F2 S3 Sn1 Sr2 (#62) | r2SCAN+D3 | atomic volume 20.7 Å^3/atom; vs lab value: volume = 20.79 Å³/atom (diffraction)
Na2 O1 Sb2 Ti2 (#139) | r2SCAN | atomic volume 20.4 Å^3/atom; vs lab value: volume = 20.40 Å³/atom (diffraction)